Calculated properties

In experiments on ZrSiO4 (zircon, I41/amd), the bulk modulus is 227.98 GPa (single crystal, 298 K, adiabatic, Hill average from single-crystal elastic constants, ultrasonic pulse). Calculations on zirconium orthosilicate in F-43m with MACE-MPA-0 (machine-learned potential) yield a bulk modulus of 99 GPa.
As measured, InTe (I4/mcm) has a bulk modulus of 28.7 GPa (high-pressure diffraction). With PBE+D3(BJ), we obtain for indium monotelluride in C2/m a bulk modulus of 30 GPa.
With DFT-LDA, we obtain for Au3Mg in Pm-3m a bulk modulus of 144 GPa.
Experimentally, W (Im-3m) has a bulk modulus of 323 GPa (bcc). With DFT-LDA, we obtain for tungsten a bulk modulus of 337 GPa.